| formula | space group | case | functional | remark | result | expt. |
|---|---|---|---|---|---|---|
| Au | Fm-3m | Fe on Au's site | r2SCAN | a doubtful electronic state | m<sub>loc</sub> (solute) 3.3 Bohr magnetons; change in total magnetic moment due to the defect 3.2 Bohr magnetons | - |
| gaseous C4H2⁺ | - | doublet, cation of: butadiyne | ωB97X-D3(BJ) | - | r(C–H) 1.076 Å; length of the shortest C-C bond 1.227 Å; d<sub>max</sub>(C–C bond) 1.333 Å | - |
| Br16 Ti7 | Pnnm | - | rev-vdW-DF2 | has imaginary modes; open d shells are described poorly without a U | cell volume per atom 24.8 Å³ per atom | volume = 25.48 Å³/atom (diffraction) |
| SiOCH, modeled as methylated amorphous SiO<sub>2</sub> with 2.8 Si-CH<sub>3</sub> and 1.4 OH per nm² | - | reaction O-H* + Ru(EtCp)2 → O-Ru(EtCp)* + EtCpH (Ru(EtCp)2 = bis(ethylcyclopentadienyl)ruthenium) at a full inhibitor layer of (dimethylamino)dimethyl(3,3,3-trifluoropropyl)silane (bound by SiMe2(C2H4CF3)(NMe2) + H* → SiC5H10F3* + C2H7N; 0.7 per nm²), surface cell area 1.45 nm², p = 10 Pa | transition-state theory on ωB97M-V//r2SCAN+rVV10 | not checked against measurements; includes a rearrangement of the surface; one patch of a glass that a learned potential made; the slab may have a lower form; with estimated vibrations | E<sub>a</sub> for desorption of the gaseous product (Arrhenius, 250 °C) 1.24 eV; log10 of the rate coefficient for desorption of the gaseous product in s⁻¹ at 250 °C 7.3 | - |
| the reaction CH2C(C)CH2* + O* → CH2C(C)CH* + OH* on Ru(10-15) | - | - | harmonic transition-state theory on optB88-vdW//rev-vdW-DF2 | the same calculation in rev-vdW-DF2 missed its lab check on barriers | base-10 logarithm of the per-site forward rate constant in s⁻¹ at 200 °C and unit coverages -7.1; base-10 logarithm of the per-site forward rate constant in s⁻¹ at 300 °C and unit coverages -3.5; base-10 logarithm of the per-site forward rate constant in s⁻¹ at 400 °C and unit coverages -1.1; base-10 logarithm of the per-site reverse rate constant in s⁻¹ at 300 °C and unit coverages 4.5 | - |
| GaN(10-10) surface with one OH on every surface Ga atom and one H on every surface N atom | - | etch step *Ga + *OH + HF(g) + H2O(g) → *Ga-F + H2O(g) + H2O(g) (HF turning OH into H2O, with H2O as the proton's relay), cell area 0.99 nm² | HSE06-D3(BJ)//r2SCAN+rVV10 | not checked against measurements | coadsorption energy E<sub>coads</sub> of both reactant molecules (negative = bound) -1.24 eV; overall reaction energy (isolated reactants to isolated products) -0.20 eV; overall reaction energy at the best site identified (reactants and products both separated) -0.20 eV; energy of the adsorbed products relative to the separated reactants -1.17 eV; E<sub>des</sub> (both gaseous products together) 0.97 eV | - |
| L12 ZrPt3 | Pm-3m | r2SCAN structure | PBEsol + Boltzmann transport with a constant relaxation time | the same calculation in r2SCAN missed its lab check on Hall coefficients for a constant mean free path; the mean Hall coefficient's sign depends on the scattering that is assumed | normal Hall coefficient at 295 K (low field, negative for n-type conduction) 24.4 ×10⁻¹⁰ m³/C | - |
| SiH<sub>3</sub>CH<sub>3</sub>(ads) → SiH<sub>2</sub>CH<sub>3</sub>(ads) + H(ads) on Si-terminated tetragonal MoSi<sub>2</sub>(112) | - | - | RPBE//rev-vdW-DF2 | the reactant is unbound in this method, so this means little | energy barrier for the surface reaction from the adsorbed initial state 0.51 eV | - |
| Pt2Si | I4/mmm | (001) surface, outer planes as cut: Si/Pt2/Si/Pt2 at depths of 0.0/1.5/3.0/4.5 Å, axes: 4.0 × 4.0 × 6.0 Å | optB88-vdW//rev-vdW-DF2 | not checked against measurements | work function φ 5.07 eV | Pt2Si (I4/mmm): work function = 5.6 eV (approximate mid-value of reported values) |
| the Σ9 (110) twist grain boundary in bcc Ta | - | - | RPBE | the same calculation in r2SCAN missed its lab check | GBE (grain boundary energy) 0.531 J/m2 | - |
| neutral P atom interacting with a neutral Cl atom in vacuum | - | lowest-energy state found, separate α and β spatial orbitals | scalar-relativistic ωB97M-V | unlike r2SCAN's | net number of unpaired electrons at 0.4 Å 2; net number of unpaired electrons at 0.45 Å 2; net number of unpaired electrons at 0.5 Å 2; net number of unpaired electrons at 0.6 Å 2; net number of unpaired electrons at 0.7 Å 2 | - |
| amorphous mixed oxide of indium, gallium and zinc in the atomic proportions 2:1:1 | - | O atom (neighbours Zn at 1.99 Å (which has 4 O), Ga at 2.03 Å (5 O), In at 2.13 Å (5 O), In at 2.15 Å (5 O)), quenched sample no. 1, free of defects, convolved with a 1 eV broadening function, energies calibrated on the observed peak of ZnO | r2SCAN with a full core hole | such values missed their lab check; a learned potential made the glass | oxygen K-edge XAS onset (0.25 Mb cross-section threshold) 532.15 eV; O K-edge absorption centroid position in the 528–548 eV window 538.49 eV; O K-edge XAS peak position (1st of 4 peaks) 534.7 eV; energy position of oxygen K-edge XANES peak 2 of 4 539.0 eV; O K-edge photoabsorption peak location (no. 3 of 4) 541.4 eV; 4th peak energy in O K-XANES (of 4 peaks) 546.8 eV | - |
| the reaction Al(CH3)* → Al* + CH3* on W(110) | - | - | harmonic transition-state theory on rev-vdW-DF2 | this method missed its lab check on barriers; no saddle, as the path falls straight to the products | log10 of the forward rate constant in s⁻¹ at 200 °C 4.8; log10 of the forward rate constant in s⁻¹ at 300 °C 5.9; log10 of the forward rate constant in s⁻¹ at 400 °C 6.7; base-10 logarithm of the per-site reverse rate constant in s⁻¹ at 300 °C and unit coverages 6.7 | - |
| InGaZnO4 | P2/m | Si on Ga's site next to a vacancy of In, Ga and Zn ordered in rows, charge -1, spin 1/2, on the In site with 6 O at a mean 2.19 Å, about C1 symmetry, nucleus: In with 6 O at 2.09 to 2.26 Å, 2.24 Å from the atom with the most spin | HSE06 | the isotropic part lacks core polarization | A(¹¹⁵In) principal value (smallest in magnitude) -72.3 MHz; principal ¹¹⁵In hyperfine coupling constant of intermediate magnitude -73.2 MHz; ¹¹⁵In HFC tensor principal value of greatest magnitude -79.5 MHz | - |
| SiCl adlayer on Si-terminated Mo<sub>3</sub>Si(110) | - | supercell area of 1.35 nm² | r2SCAN+rVV10//rev-vdW-DF2 | not checked against measurements; at best metastable in rev-vdW-DF2; lies above a mixture of thinner and denser layers in rev-vdW-DF2 | average formation energy per adsorbate at a coverage of 10.3 nm⁻², relative to gas-phase SiH<sub>4</sub>, HCl and H<sub>2</sub> -1.09 eV; average formation energy per adsorbate at a coverage of 11.1 nm⁻², relative to gas-phase SiH<sub>4</sub>, HCl and H<sub>2</sub> -0.93 eV | - |
| a single P adatom on bare InP(110) | - | - | PBEsol | not checked against measurements | energy of adsorption from the free atom (negative for stable adsorption) -2.642 eV | - |